Compound & Symmetry & Case & Theory & Theoretical E$_{g}$ (direct) [eV] & experimental value \\
\hline
Na$_{2}$Bi$_{2}$O$_{2}$SSe & P4mm & ε = +1.5% along [001], all other strain components zero & BLYP & 1.138 & - \\
rutile SnO2 & P42/mnm & +2% biaxial strain in the (100) plane, other dimensions held & HSE06 & 2.296 & unstrained SnO2 (rutile, P42/mnm): band gap 3.5 eV \\
scheelite-type scandium orthovanadate & - & (110) plane strained biaxially by +2%, remaining dimensions unchanged & optB88-vdW & 2.326 & unstrained ScVO4 (I41/amd): optical gap 3.49 eV (77 K, lowest band of the luminescence excitation spectrum) \\
CaAu$_{2}$F$_{8}$ & C2/m & - & HSE06 & 4.153 & - \\
ordered Zr$_{0.5}$Ti$_{0.5}$PtSi & P-4m2 & (100) plane strained biaxially by -2.4%, remaining dimensions unchanged & LDA & 1.083 & - \\
ordered Mg$_{0.5}$Hg$_{0.5}$S & R-3m & (0001) plane strained biaxially by +1%, remaining dimensions unchanged & WC & 1.966 & - \\
NaScPb$_{2}$O$_{6}$ & R3 & - & HLE17 & 1.362 & - \\
RbAuF$_{6}$ & R-3m & keeping the CsAuF$_{6}$ lattice & CAM-B3LYP & 8.064 & - \\